DFT results

[MACE-MPA-0 (machine-learned potential)] orthorhombic ZnSbP (I212121): mean atomic volume = 23.6 Å³ per atom
[DFT-r2SCAN] cubic HgPtNbLi (F-43m): volumetric mass density = 12.78 g/cm³, average nearest-neighbor distance = 2.755 angstrom, cell parameter a = 6.362 angstrom, Hg-site bond length averaged over the 8 nearest neighbours = 2.755 angstrom
[PET-OMat-S (machine-learned potential)] Ni2AgGa (I4/mmm): mean atomic volume = 13.2 Å³ per atom
[DFT-r2SCAN] rhombohedral In2Hf2N (R-3m), at the lattice parameters of Ti2In2N: electronic DOS in a window of about ±0.2 eV centered on the Fermi energy = 0.348 states/eV per atom, direction-averaged ω_p = 4.972 eV, basal-plane Drude plasma energy ħω_p = 5.396 eV, unscreened plasma frequency along c = 3.991 eV, direction-averaged resistivity scaling figure of merit (ρ_0λ) = 14.38 10⁻¹⁶ Ω m², basal-plane ρλ = 13.22 10⁻¹⁶ Ω m²
[HSEsol] rhombohedral GaIn3P3As (R3m): calculated E_g (direct) = 0.888 eV
[r2SCAN+D3(BJ)-ATM] cubic SnCaO3: softest optical mode frequency at q = 0 (negative if unstable) = -124.8 cm-1, ε_∞ (isotropic average) = 3.772, direction-averaged n(0) = 1.942, double refraction (n_e − n_o) = 0.000
[DFT-PBEsol] tetragonal SnAu2Pd2 (I4/mmm), at the lattice parameters of Pd2Au2Al: room-temperature resistivity = 6.1 μΩ cm
[DFT-r2SCAN] orthorhombic HgAg2SiSe4 (Pmn21): electron effective mass m* = 0.09 m_e
[PBEsol+SOC] inverse Heusler CoFe2Si, (001) biaxial strain, ε_∥ = +1.5%, ε_⊥ = 0: magnetic moment per atom = 1.23 μB/atom [expt.: unstrained CoFe2Si (F-43m): saturation moment per atom 1.3 μB (polycrystal, 1.8 K, SQUID magnetometry)]
[DFT-PBEsol] cubic Au4PdY (F-43m): mean atomic volume = 18.6 Å³ per atom
[PBEsol+D3(BJ)] tetragonal Na2Ca2SbBi (P4mm): E_f = -0.62 eV/atom
[r2SCAN+D3(BJ)] trigonal Ga5In3Se5S3 (P3m1), at a pressure of 2 GPa: mean atomic volume = 23.8 Å³ per atom
[PET-OMAD-S (machine-learned potential)] rhombohedral W2NbC2 (R-3m) (remark: without LO-TO splitting): highest Γ-point phonon frequency = 651 cm-1
[r2SCAN+rVV10] hexagonal Li3Nb4 (P6/mmm) (remark: doubtful: it includes the strain energy of another functional's geometry): E_f = 0.45 eV/atom
[r2SCAN+rVV10] monoclinic Pt3TeS2Se3 (Cm), uniaxially strained by -1% along [010] (remark: doubtful: so small a gap may close between the k-points): calculated electronic band gap = 0.07 eV
[DFT-r2SCAN] wurtzite CdO (P63mc), +1.5% biaxial strain in the (10-10) plane: mean atomic volume = 16.4 Å³ per atom [expt.: unstrained CdO (Fm-3m): volume 12.94 Å³/atom (diffraction)]
[DFT-r2SCAN] tetragonal RuIrSr4 (P4/mmm): calculated electronic band gap = 0.00 eV
[DFT-PBEsol] RuAuZnSn (F-43m) (remark: doubtful: differences from other cells or methods may come from unequal k-meshes, smearings or other settings; without LO-TO splitting): highest Γ-point phonon frequency = 166 cm-1
[DFT-HSE06] Si2CN4 (Aea2), -2.4% uniaxial strain along [100]: softest optical mode frequency at q = 0 (negative if unstable) = 102.1 cm-1
[rev-vdW-DF2] Ti3Mo (Cmcm): electronic DOS in a window of about ±0.2 eV centered on the Fermi energy = 1.416 states/eV per atom
[DFT (LDA)] orthorhombic Cd3Sr2O5 (Immm) (remark: doubtful: it includes the strain energy of another functional's geometry): E_f = -1.91 eV/atom
[Stillinger-Weber (force field)] beta-HgS (F-43m), -0.5% uniaxial strain along [001]: strain energy E_s = 0.098 meV atom⁻¹, σ_uniaxial (tensile > 0) = -0.249 GPa
[SevenNet-0+D3(BJ) (machine-learned potential)] orthorhombic ZnMgSiO4 (Cmc21) (remark: doubtful: the cell and its end members may not have kept one structure): enthalpy of mixing ΔH_mix from the Cmc21 end members Mg2SiO4 and Zn2SiO4 = -0.746 meV atom⁻¹
[r2SCAN+D4] tetragonal AlLa4Mg (P4/mmm): mean atomic volume = 31.3 Å³ per atom